We ran HSE06 on hexagonal Hf₆ZnBi₂ (P-62m, No. 189) and found that its DOS near EF (about ±0.2 eV) is 0.344 states/eV per atom. We ran GGA-PBEsol on Mo2Mn (I4/mmm) (remark: not the ground state) and found that its DOS near EF (about ±0.2 eV) is 1.204 states/eV per atom, its average Fermi velocity is 3.747 10⁵ m/s, its spin polarization P close to the Fermi level is 38.33 % and its maximum spin magnetic moment on a single atom is 1.129 μ_B. We ran HSE06 on YIr2B2 (Fddd) and found that its DOS near EF (about ±0.2 eV) is 0.325 states/eV per atom. We ran WC on Mg2ZnAl (P4mm) and found that its DOS near EF (about ±0.2 eV) is 0.399 states/eV per atom and its average Fermi velocity is 8.692 10⁵ m/s. When rhombohedral NbS₂ (R-3m, No. 166) is calculated with rVV10, the DOS near EF (about ±0.2 eV) is 0.664 states/eV per atom and the average Fermi velocity is 4.011 10⁵ m/s. We ran LDA on Ba2CoWO6 (Fm-3m) and found that its DOS near EF (about ±0.2 eV) is 0.476 states/eV per atom, its spin polarization P close to the Fermi level is -100 % and its maximum spin magnetic moment on a single atom is 2.531 μ_B. In the lab, it shows an ordered moment of 2 μB (cubic double perovskite, rock-salt ordered, powder, for Co, 2 K, neutron diffraction). When orthorhombic Rh₂Ni₃ (Immm, No. 71) is calculated with r²SCAN, the DOS near EF (about ±0.2 eV) is 1.031 states/eV per atom, the spin polarization P close to the Fermi level is -61.26 % and the maximum spin magnetic moment on a single atom is 0.881 μ_B. We ran TM on orthorhombic TiSe (Pnma, No. 62) (+0.8% uniaxial strain along [001]) and found that its DOS near EF (about ±0.2 eV) is 0.567 states/eV per atom. When MoSi2-type Ti₂Pd (+1.5% shear strain between [100] and [001]) is calculated with r²SCAN, the DOS near EF (about ±0.2 eV) is 0.590 states/eV per atom, the average Fermi velocity is 4.499 10⁵ m/s, the elastic strain energy is 1.029 meV per atom and the shear stress τ is 1.339 GPa. When trigonal PdAuCu₃In (P3m1, No. 156) is calculated with HSEsol, the DOS near EF (about ±0.2 eV) is 0.261 states/eV per atom. We ran LDA on monoclinic Zr₂Nb₂Ge₃ (C2/m, No. 12) (+0.75% biaxial strain in the (001) plane) and found that its DOS near EF (about ±0.2 eV) is 0.447 states/eV per atom. When tetragonal La₂YO₂ (I4/mmm, No. 139) (+3.6% uniaxial strain along [100], other dimensions held) is calculated with HSE06, the DOS near EF (about ±0.2 eV) is 0.739 states/eV per atom. We ran GGA-PBEsol on tetragonal Nb₃Si₂ (P4/mbm, No. 127) (-3% biaxial strain in the (110) plane) and found that its DOS near EF (about ±0.2 eV) is 0.711 states/eV per atom, its elastic strain energy is 37.25 meV per atom and its mean in-plane normal stress in the tension-positive convention is -12.70 GPa. When orthorhombic Zr₃Se (Cmcm, No. 63) (+4.5% uniaxial strain along [010]) is calculated with WC, the DOS near EF (about ±0.2 eV) is 0.786 states/eV per atom. We ran HSE06 on tetragonal YTaPb (P4/nmm, No. 129) and found that its DOS near EF (about ±0.2 eV) is 0.733 states/eV per atom, its GH is 42.32 GPa, its isotropic Young's modulus in the Voigt–Reuss–Hill (VRH) scheme is 111.0 GPa, its C11 is 129.5 GPa, its C12 is 108.9 GPa and its C13 is 56.42 GPa. When tetragonal W₅Ta (P4/mmm, No. 123) (+2% biaxial strain in the (001) plane, other dimensions held) is calculated with SG4, the DOS near EF (about ±0.2 eV) is 0.388 states/eV per atom, the elastic strain energy is 26.61 meV per atom and the mean in-plane normal stress in the tension-positive convention is 12.79 GPa. We ran LDA on TiMnCoGa (F-43m) (-2.4% biaxial strain in the (001) plane) and found that its DOS near EF (about ±0.2 eV) is 1.036 states/eV per atom, its average Fermi velocity is 1.448 10⁵ m/s, its spin polarization P close to the Fermi level is -80.60 %, its maximum spin magnetic moment on a single atom is 0.772 μ_B, its magnetocrystalline anisotropy energy (positive for an easy axis) is -0.011 meV per atom and its volumetric magnetocrystalline anisotropy Kmc (positive for easy axis, negative for easy plane) is -0.150 MJ/m³. When Hf2Mn3Fe (R-3m) is calculated with GGA-PBEsol, the DOS near EF (about ±0.2 eV) is 0.955 states/eV per atom, the spin polarization P close to the Fermi level is 7.06 % and the maximum spin magnetic moment on a single atom is 1.465 μ_B. When monoclinic HfAu₄Zn (C2/m, No. 12) is calculated with HSE06, the DOS near EF (about ±0.2 eV) is 0.254 states/eV per atom. We ran r²SCAN on tetragonal Cu₈Ga (I4/mmm, No. 139) (+2% uniaxial strain along [001]) and found that its DOS near EF (about ±0.2 eV) is 0.302 states/eV per atom, its elastic strain energy is 0.877 meV per atom and its axial stress under uniaxial loading (tensile positive) is 1.252 GPa. We ran r²SCAN+rVV10 on tetragonal W₃Ag₂Ni (P4/mmm, No. 123) and found that its DOS near EF (about ±0.2 eV) is 0.768 states/eV per atom. When tetragonal TiAu₂ (I4/mmm, No. 139) (-0.75% biaxial strain in the (110) plane) is calculated with GGA-PBEsol, the DOS near EF (about ±0.2 eV) is 0.611 states/eV per atom, the average Fermi velocity is 2.009 10⁵ m/s, the spin polarization P close to the Fermi level is 31.35 %, the maximum spin magnetic moment on a single atom is 0.195 μ_B and the mean in-plane normal stress in the tension-positive convention is -3.043 GPa. We ran SCAN on Al3S4 (Cmmm) and found that its DOS near EF (about ±0.2 eV) is 0.131 states/eV per atom. When hexagonal BaRh₃Sn₂ (P6/mmm, No. 191) is calculated with HSE12+SOC, the DOS near EF (about ±0.2 eV) is 0.229 states/eV per atom.